First-principles data

## Ag₂SiS₃ (P2₁/c, No. 14)
HSE06 results
computed min. direct gap: 2.71 eV
bandgap calculated with spin–orbit coupling (SOC): 2.51 eV

## BiInS4 (P2/m)
HSE06 results
computed min. direct gap: 0.37 eV

## Cd₅HgO₆ (C2/m, No. 12)
HSE06 results
computed min. direct gap: 0.33 eV

## CrIn₃O₆ (Ia3̄, No. 206)
HSE06 results
computed min. direct gap: 3.25 eV

## Zn₂SiO₅ (Imm2, No. 44)
HSE06 results
computed min. direct gap: 4.45 eV

## V₂CeCaO₈ (I4̄m2, No. 119)
HSE06 results
computed min. direct gap: 3.30 eV
bandgap calculated with spin–orbit coupling (SOC): 3.18 eV

## PtSnO4 (I41md)
HSE06 results
computed min. direct gap: 2.72 eV
ρ: 9.21 g/cc
energy above the lowest-energy combination of other phases: 6 meV per atom

## In₃ScN₄ (Cm, No. 8)
HSE06 results
computed min. direct gap: 1.70 eV

## GaCuTeS (Cc, No. 9)
HSEsol results
computed min. direct gap: 1.71 eV
bandgap calculated with spin–orbit coupling (SOC): 1.63 eV
ρ: 5.49 g/cc
energy above the lowest-energy combination of other phases: 38 meV per atom

## Zn₂BO₄H (P2₁, No. 4)
r2SCAN results
computed min. direct gap: 3.77 eV
measured: band gap 5.33 eV (powder, 295 K, diffuse reflectance)

## Ta₇Cu₃O₁₉ (P6₃/m, No. 176)
HSE06 results
computed min. direct gap: 2.65 eV

## Bi2GeTe4 (R-3m)
HSE06 results
computed min. direct gap: 1.03 eV
bandgap calculated with spin–orbit coupling (SOC): 0.00 eV
measured: band gap 0.18 eV, band gap 0.19 eV (trigonal)